## BaZn2As2 (space group P-3m1)
DFT-HSE06 results
theoretical band gap: 0.64 eV
expt.: BaZn2As2 (tetragonal ThCr2Si2-type (beta), I4/mmm): band gap 0.23 eV (ceramic, four-probe dc conductivity)

## PbSrBa (space group P4/nmm), fixed BaCaPb cell
DFT-PBEsol results
modulus of rigidity (Hill average): 13.59 GPa
E$_{Hill}$: 35.63 GPa
elastic stiffness coefficient c$_{11}$: 49.37 GPa
elastic stiffness coefficient c$_{12}$: 14.96 GPa
elastic stiffness coefficient c$_{13}$: 25.23 GPa
elastic stiffness coefficient c$_{33}$: 57.52 GPa

## Zr$_3$HfO$_8$ (space group C2/m)
AM05 results
orientationally averaged effective hole mass (harmonic average): 2.165 mₑ

## B20 manganese silicide, at 5 GPa
DFT-PBEsol results
cell parameter a: 4.439 Å
D$_{calc}$: 6.306 g/cm^3
mean nearest-neighbor separation: 2.246 Å
shortest center-to-vertex distance in the Mn coordination polyhedron: 2.246 Å
distance from Mn to its farthest first-shell neighbor: 2.723 Å
volumetric change: -2.160 %
expt.: MnSi (P213) at ambient pressure: density 5.9 g/cm³ (288 K); MnSi (cubic, P213) at ambient pressure: a = 4.56 Å